PBEsol gives Ba1 Bi1 Na1 O6 Zr1 (space group F-43m, #216) ((001) in-plane biaxial strain of +0.5%) a density of 6.389 g/cm³, a mean distance to the nearest neighbour of 2.247 Å, a shortest distance from O to its first shell of neighbours of 2.062 Å, a longest distance from O to its first shell of neighbours of 2.099 Å and a strain normal to the (001) plane of -0.217 %. In the lab, GaAlO3 (alloy, R-3c) shows a band gap of 6.45 eV (film, XPS energy-loss onset). PBE+D3(BJ) gives β-GaAlO3 (+5.4% [010]/[001] shear strain) a calculated smallest direct gap of 3.648 eV. PET-OMat-S (machine-learned potential) gives PdNiSi4 (space group R-3m) (remark: doubtful: it relaxed to a cell whose proportions differ from the given one's by over 8%) a shear modulus (Hill average) of 32.10 GPa, a Young's modulus (Hill average) of 89.08 GPa, an elastic constant C11 of 184.7 GPa, an elastic constant C12 of 113.5 GPa, an elastic constant C13 of 104.0 GPa and an elastic constant C33 of 178.2 GPa. PET-MAD-S 1.6 (machine-learned potential) predicts that CsTi2CP (space group P4mm) has a bulk modulus of 45 GPa. MACE-MPA-0 (machine-learned potential) predicts that Al2 As1 Ga1 P2 (space group Imm2, #44) has a lowest optical phonon at the zone centre (negative if imaginary) of 104.8 cm⁻¹. LDA predicts that Ag2 Na1 S4 Sb1 (space group I-42m, #121) has a lattice constant a of 6.067 Å, a lattice constant c of 10.31 Å, a density of 4.279 g/cm³ and a mean distance to the nearest neighbour of 2.439 Å. PBEsol predicts that Al2 Ga1 In1 P4 (space group Pm, #6) (46% unlike-species pairs, Pm ordering) has a lattice constant a of 6.445 Å, a lattice constant b of 3.917 Å, a lattice constant c of 6.813 Å, a density of 3.499 g/cm³ and a mean distance to the nearest neighbour of 2.378 Å. PBEsol gives ordered W0.5Mo0.5N (space group P3m1, #156) (ε_[0001] = +0.75%, uniaxial) a mean transverse strain of -0.314 %. MACE-MPA-0 (machine-learned potential) gives Ba1 Li4 Mg1 Si2 (space group Pmm2, #25) ((100) in-plane biaxial strain of -3.6%) (remark: doubtful: it relaxed to a cell whose proportions differ from the given one's by over 8%) a volume of 20 Å³ per atom. HSE06@PBE gives a nanosheet of ordered AlSe0.5S0.5 (remark: doubtful) an electron affinity of 3.8 eV. r2SCAN predicts that As2 Cu3 I2 Ta1 (space group Cmm2, #35) ((010)-plane biaxial strain: +1.5%, cell clamped out of plane) has a hole mass (harmonic mean over directions) of 0.454 m_e. r2SCAN gives Hf2 O6 Ti1 (space group P-3m1, #164) a hole mass (harmonic mean over directions) of 0.708 m_e.